Simulation summary

Q: What does SevenNet-0 (machine-learned potential) give for PtIr3Cu6 in P-6m2?
A: The atomic volume is 13.5 Å^3/atom.

Q: What does PBEsol0 give for SnSSe in C2/m (+1% uniaxial strain along [010])?
A: The calculated energy band gap is 1.86 eV.
In experiments on SnSSe (alloy, P-3m1), the band gap is 1.59 eV (nanostructure, diffuse reflectance).

Q: What does PBEsol give for 6H-SiC (P63mc starting geometry (form 1))?
A: The atomic volume is 10.3 Å^3/atom.
Measurements on SiC (P63mc) find a volume of 10.36 Å³/atom (6-layer polytype, diffraction).

Task: estimate the PBEsol result for Y2Au2MgSn in P3m1 (remark: doubtful: it includes the strain energy of another functional's geometry).
Answer: enthalpy of formation -0.70 eV atom⁻¹

Task: estimate the revPBE result for TaTiN2 in P-6m2 (at 2 GPa).
Answer: calculated energy band gap 0.00 eV

Task: estimate the PBE+D3(BJ) result for WMo3S4Se4 in Cm (+1.5% uniaxial strain along [001]).
Answer: longest W–X distance (X = first-shell neighbor) 2.529 Å and mean transverse normal strain -0.273 %

Task: estimate the LDA result for Cr2Te3 in R-3 (+1.2% uniaxial strain along [0001]).
Answer: mean transverse normal strain -0.369 %

Task: estimate the LDA (VWN) result for SnNiCuPd in F-43m (in the AgCuNiSn lattice).
Answer: magnetization M 0.00 Bohr magnetons per atom

Q: What does HSE06@PBE give for cubic Cs3Sb (-2% strain applied along the [110] axis)?
A: The calculated energy band gap is 1.17 eV.
When unstrained Cs3Sb (DO3, Fm-3m) is measured, the band gap is 1.6 eV.

Task: estimate the PET-MAD-S 1.6 (machine-learned potential) result for a free-standing 2D crystal of ZnCdCl4 (biaxially strained in plane by +1%).
Answer: elastic strain energy 1.233 meV/atom and average in-plane stress (tensile positive) 0.489 N/m

Q: What does non-SCC DFTB (tight binding) give for SiO2 in C2221 (+1% strain applied along the [001] axis)?
A: The atomic volume is 14.1 Å^3/atom.
Experimentally, unstrained SiO2 (C2221) has a volume of 15.08 Å³/atom (diffraction).

Task: estimate the MEAM (force field) result for TiCo in Pm-3m (-4.5% biaxial strain in the (001) plane, other dimensions held) (remark: not the ground state).
Answer: elastic strain energy 72.29 meV/atom and average of the two in-plane principal stresses (tension taken as positive) -22.76 GPa